Task: estimate the PBE+D3(BJ) result for CuAu-ordered In<sub>0.5</sub>Ga<sub>0.5</sub>Sb.
Answer: volume per atom 31.9 A^3/atom

Q: What does CHGNet 0.3.0 (machine-learned potential) give for C2 N3 Nb3 Zr2 [#160] (external pressure of 6 GPa)?
A: The volume per atom is 11.5 A^3/atom.

Q: What does DFT (PBE) give for C2 Cr1 Hf3 N2 [#99] (biaxially strained by -1% in the (001) plane)?
A: The volume per atom is 11.4 A^3/atom.

Task: estimate the DFT (r2SCAN) result for mullite-type Bi<sub>2</sub>Al<sub>4</sub>O<sub>9</sub> (uniaxially strained by +2% along [010]).
Answer: volume per atom 12.0 A^3/atom
As measured, unstrained Bi2Al4O9 (Pbam) has a volume of 11.90 Å³/atom (diffraction).

Task: estimate the DFT (PBE) result for Al2 Si2 Y1 [#164] (uniaxially strained by -1.2% along [1-100]).
Answer: volume per atom 20.0 A^3/atom
In experiments on unstrained Al2 Si2 Y1 (P-3m1), the volume is 20.06 Å³/atom (diffraction).

Task: estimate the PET-OMat-S (machine-learned potential) result for C2 Si1 Ti1 [#160].
Answer: volume per atom 11.9 A^3/atom

Task: estimate the LAK result for Bi1 Li3 Se3 [#161].
Answer: volume per atom 24.1 A^3/atom

Q: What does SevenNet-0 (machine-learned potential) give for ordered Sn<sub>0.25</sub>Ge<sub>0.75</sub> [#160] (biaxially strained by -0.5% in the (0001) plane)?
A: The volume per atom is 26.8 A^3/atom.

Q: What does DFT (PBE) give for Li3P [Fm-3m]?
A: The volume per atom is 13.0 A^3/atom.
When Li3P (P63/mmc) is measured, the volume is 14.63 Å³/atom (167 K, diffraction).

Task: estimate the PET-OMAD-S+D3(BJ) (machine-learned potential) result for SnGeSiN4 [Pm] (-1.2% biaxial strain in the (100) plane).
Answer: volume per atom 12.5 A^3/atom

Q: What does SevenNet-0 (machine-learned potential) give for Nb2CGe MAX phase [P63/mmc]?
A: The volume per atom is 14.6 A^3/atom.

Q: What does vdW-DF-cx give for O2 Sn1 [#87] (uniaxially strained by -1.6% along [001])?
A: The volume per atom is 15.6 A^3/atom.
Experimentally, unstrained O2 Sn1 (P42/mnm) has a volume of 11.91 Å³/atom (diffraction).

Task: estimate the CHGNet 0.3.0 (machine-learned potential) result for Al2 Cu1 [#164].
Answer: volume per atom 14.8 A^3/atom
Experimentally, Al2 Cu1 (I4/mcm) has a volume of 14.96 Å³/atom (diffraction).

Q: What does PET-MAD-S 1.6 (machine-learned potential) give for Ti4AlSi3 [I4/mmm]?
A: The volume per atom is 14.7 A^3/atom.

Q: What does MACE-MPA-0 (machine-learned potential) give for Co3 Ni2 Si10 [#12]?
A: The volume per atom is 13.1 A^3/atom.

Task: estimate the revPBE result for Cd1 Pb3 S4 [#47] (biaxially strained by +1% in the (001) plane).
Answer: volume per atom 26.6 A^3/atom

Q: What does MACE-MPA-0 (machine-learned potential) give for C1 Nb1 Si1 W1 [#160] (biaxially strained by +3.6% in the (0001) plane)?
A: The volume per atom is 13.8 A^3/atom.

Q: What does DFT (PBEsol) give for ordered Cd<sub>0.25</sub>Hg<sub>0.25</sub>Zn<sub>0.5</sub>S [#156] (biaxially strained by +3% in the (0001) plane)?
A: The volume per atom is 22.9 A^3/atom.

Task: estimate the MACE-MPA-0 (machine-learned potential) result for Cl2 N2 Nb1 Sc1 [#187].
Answer: volume per atom 18.0 A^3/atom

Q: What does rev-vdW-DF2 give for Mo2 S4 Se2 W1 [#156] (uniaxially strained by +2.25% along [1-100])?
A: The volume per atom is 18.9 A^3/atom.

Q: What does EAM (force field) give for CoAg2Cu [Pmm2] (at 3 GPa)?
A: The volume per atom is 14.3 A^3/atom.

Task: estimate the DFT (r2SCAN) result for As4 Cd2 Ga1 Ta1 [#25].
Answer: volume per atom 26.0 A^3/atom

Q: What does PBE+D3(BJ) give for Bi1 Sb1 Se2 Te1 [#160]?
A: The volume per atom is 28.9 A^3/atom.

Task: estimate the PBEsol+D3(BJ) result for Hg3 La1 [#221].
Answer: volume per atom 24.4 A^3/atom